Calculated properties

compound; symmetry; system; theory; volume per atom [Å³/atom]; measured
Cu2GaBSe4; I-4; -; r²SCAN; 19; -
KRhTe2; R-3m; -; LAK; 30; -
wurtzite gallium nitride; P6_3mc; -; PET-OMat-S (machine-learned potential); 12; volume = 11.52 Å³/atom (diffraction)
RuPd3Al4; Im-3m; -; GGA-PBEsol; 14; -
Co2HfSi2; I4/mmm; +1% biaxial strain in the (110) plane; GGA-PBEsol; 13; -
AuO2F6; P-1; at 4 GPa; rVV10; 12; AuO2F6 (P-1) at ambient pressure: volume = 13.06 Å³/atom (diffraction)
ordered HgS0.375Se0.625; R3m; -; GGA-PBEsol; 27; -
NbNi2Si2; P4/mbm; -; r²SCAN; 12; -
TaWNb2P4; Fmm2; -; MS0; 15; -
BeZn4Se3Te2; Imm2; -; r²SCAN; 24; -
Ca2MgSe3; Immm; -; rev-vdW-DF2; 24; -
Ta2N (ditantalum nitride); P6_3/mmc; -; r2SCAN+rVV10; 13; -
Ba2In6BiSb; Amm2; -; GGA-PBEsol; 31; -
CaRu2Al3; P4/mmm; -; HSE; 16; -
LaO2; Amm2; -; GGA-PBEsol; 15; -
Ra4SbP3H4; R3m; -; r²SCAN; 29; -
ScIn2AlN4; Cmmm; at 6 GPa; r²SCAN; 11; -
HfGaAl; P4/nmm; -; vdW-DF-cx; 17; -
HfRu4VN6; P3m1; -; PET-OMat-S (machine-learned potential); 10; -
Ti4AlGeN2; P-6m2; -; r2SCAN+D3(BJ)-ATM; 13; -
TiGeSi2O8; Immm; -0.8% biaxial strain in the (001) plane; r2SCAN+D3(BJ); 9; -
NiAsS (nickel arsenic sulfide); Pmn2_1; -; LDA; 15; NiAsS (P213): volume = 15.34 Å³/atom (diffraction)
Ca2MgTe3; Immm; -; LDA; 28; -
CoPt2Cu; C2/m; -; r²SCAN; 14; -
Li2InAlSe3S; Cm; -; r2SCAN+D3(BJ)-ATM; 23; -
NbIr; P4/mmm; +1.6% biaxial strain in the (110) plane; PET-OMAD-S (machine-learned potential); 16; unstrained NbIr (P4/mmm): volume = 15.65 Å³/atom (diffraction)
Ba2GaO3Cl; P4/nmm; -; BEEF-vdW; 19; -
TiMo2Se6; P3m1; -0.5% biaxial strain in the (0001) plane; r2SCAN+D3(BJ); 21; -
Zr2Pt3Al; R-3m; -; HSE; 17; -
AgHg2InS4; I-42m; +1% uniaxial strain along [001]; LDA; 24; -
Na2YAgI5Br; P1; -; HSE; 39; -
MgZn3Se3Te; Amm2; -1.5% biaxial strain in the (001) plane; LDA; 24; -